Calculations on LaNbO4 (I41/a) with LAK yield a theoretical band gap of 4.75 eV. Experiment gives LaNbO4 (C2/c) an optical gap of 4.35 eV (from a fit that allows for excitons, at an unstated temperature, by diffuse reflectance, on a powder).
With r²SCAN, we obtain for Cu₂MnZrSe₄ (Fmm2, #42) a volume of 23.6 Å³ per atom.